Simulation summary

Formula & Space group & System & Theory & Remark & Result & experimental value \\
\hline
CuPt-ordered In$_{0.5}$Al$_{0.5}$P(11-20) surface & - & t$_{film}$ = 4.0 Å & PBE0@PBE & - & computed smallest direct gap 3.597 eV & In0.5Al0.5P (zincblende random alloy, F-43m): smallest direct gap = 2.6 eV (film, low-temperature optical absorption) \\
Na$_3$InCo$_2$O$_6$ & C2/m, monoclinic & - & DFT-LDA & - & electron effective mass 1.86 electron masses & - \\
SrAg$_2$Si$_2$(100) surface & I4/mmm, tetragonal & t$_{film}$ = 4.3 Å & GGA-PBEsol & - & computed band gap 0.00 eV & - \\
SnPb$_2$SiCGe$_3$(010) surface & Amm2, orthorhombic & t$_{film}$ = 12.4 Å & GGA-PBE & doubtful: it includes the strain energy of another functional's geometry & surface energy 0.71 J/m² & - \\
BaSrZrSnO6 & I-4 & - & rigid-ion Morse (force field) & doubtful & bulk modulus 159 GPa & - \\
2H-WSSe & P6$_3$mc, hexagonal & isolated sheet, number of layers: 2 & vdW-DF-cx & - & computed band gap 1.09 eV & WSSe (P3m1): optical gap = 1.84 eV (film, 1 layer, photoluminescence band centre) \\
IrCo$_2$CuAl$_4$ & R-3m, rhombohedral & - & r²SCAN & doubtful & density of states within about 0.4 eV of the Fermi level 0.460 states/eV per atom & - \\
Na2IrO3 & C2/m & - & GGA-PBE & - & lattice constant a 5.540 Å; lattice constant b 9.571 Å; lattice constant c 5.643 Å; density 6.742 g/cm³; mean distance to the nearest neighbour 2.142 Å; β of the conventional cell 109.5 ° & a = 5.43, b = 9.4, c = 5.61 Å (single crystal, single-crystal XRD, on the paper's own axes) \\
4H-SiC(10-10) surface & P6$_3$mc, hexagonal & slab thickness 5.3 Å, H-passivated & GGA-PBEsol & - & electron affinity 2.05 eV & - \\
TiPtSe$_4$ & P-3m1, trigonal & Rh$_{\mathrm{Pt}}$, substitution level 1/6 & r2SCAN+D3(BJ)-ATM & doubtful: the average over energy may be far from the value at the Fermi level itself, and can even change the other way & density of states within about 0.4 eV of the Fermi level 0.305 states/eV per atom & - \\
hcp Sc(10-10) surface & - & t$_{film}$ = 11.4 Å & GGA-PBE & - & density of states within about 0.2 eV of the Fermi level 1.877 states/eV per atom & - \\
ordered In$_{0.5}$Al$_{0.5}$N(11-20) surface & R-3m, rhombohedral & t$_{film}$ = 6.2 Å & PET-OMAD-S (machine-learned potential) & - & surface energy 1.84 J/m² & - \\
RhPt(110) surface & P4/mmm, tetragonal & t$_{film}$ = 9.6 Å & revPBE & - & work function 5.24 eV & - \\
ScCdInO$_4$(11-20) surface & R3m, rhombohedral & t$_{film}$ = 3.5 Å & MACE-MPA-0 (machine-learned potential) & - & surface energy 0.72 J/m² & - \\
Nb2WMoS8 & Cm & - & PBE+D3(BJ) & - & volume 17.7 Å³ per atom & - \\
L12 AlCo$_3$ & - & - & GGA-PBEsol & doubtful & volume 11.0 Å³ per atom & - \\
ordered GaTe$_{0.25}$Se$_{0.375}$S$_{0.375}$ & P3m1, trigonal & Ge$_{\mathrm{Ga}}$ (site 2 of 8), substitution level 1/24 & PBE+D3(BJ) & doubtful & net spin moment of the cell 0.248 μB; largest spin moment on one atom 0.028 μB & - \\
KSbO3 & R-3 & (11-20) surface, 11.0 Å film & PBE+D3(BJ) & - & ionization energy 6.12 eV & - \\
ordered GeSe$_{0.75}$S$_{0.25}$ & R3m, rhombohedral & - & DFT-LDA & doubtful: it includes the strain energy of another functional's geometry & formation energy -0.20 eV per atom & - \\
BaNbSbO$_6$ & P312, trigonal & - & MACE-MPA-0 (machine-learned potential) & doubtful: the cell and its end members may not have kept one structure & energy of mixing from BaSb2O6 and BaNb2O6 in the P-31m structure 31.84 meV/atom & - \\
rock-salt NiH(001) surface & - & t$_{film}$ = 5.5 Å & GGA-PBE & doubtful: it includes the strain energy of another functional's geometry & surface energy 1.37 J/m² & - \\
Ge$_3$Si$_2$C(100) surface & Imm2, orthorhombic & t$_{film}$ = 5.5 Å & PW91 & - & density of states within about 0.2 eV of the Fermi level 0.381 states/eV per atom & - \\
ScSbSe2Te & R3m & sheet, 3 layers & PBE+D3(BJ) & doubtful & work function 3.76 eV & - \\
NaLaO$_2$ & I4$_1$/amd, tetragonal & Mg$_{\mathrm{Na}}$, substitution level 1/8 & r²SCAN & doubtful & net spin moment of the cell 0.001 μB; largest spin moment on one atom 0.000 μB & - \\
HfZr$_4$TiN$_6$ & Cm, monoclinic & Se$_{\mathrm{N}}$ (site 4 of 6), 16.7% Se substitution & r2SCAN+SOC & - & density of states within about 0.4 eV of the Fermi level 0.372 states/eV per atom & - \\
PbSnO2 & Pmma & - & rev-vdW-DF2 & - & formation energy -1.36 eV per atom & - \\
GeTe & Pnma, orthorhombic & - & PET-OMat-S (machine-learned potential) & - & volume 28.3 Å³ per atom & GeTe (Fm-3m): volume = 26.81 Å³/atom (diffraction) \\
CaGa$_2$As$_2$(11-20) surface & R-3m, rhombohedral & t$_{film}$ = 4.0 Å & r²SCAN & - & computed band gap 1.28 eV & - \\
PbCdSSe & P6$_3$mc, hexagonal & - & PET-OMat-S (machine-learned potential) & - & volume 29.8 Å³ per atom & - \\
YNbSe4 & P2/m & sheet, 3 layers & DFT-LDA & - & density of states within about 0.2 eV of the Fermi level 0.193 states/eV per atom & - \\
ThBiSe(101) surface & P4/nmm, tetragonal & t$_{film}$ = 11.6 Å & r2SCAN+rVV10 & doubtful: it includes the strain energy of another functional's geometry & surface energy 0.65 J/m² & - \\
ordered Zr$_{0.5}$Ti$_{0.5}$O$_2$(100) surface & Pmn2$_1$, orthorhombic & t$_{film}$ = 7.9 Å & PBE+U & - & electron affinity 3.14 eV & - \\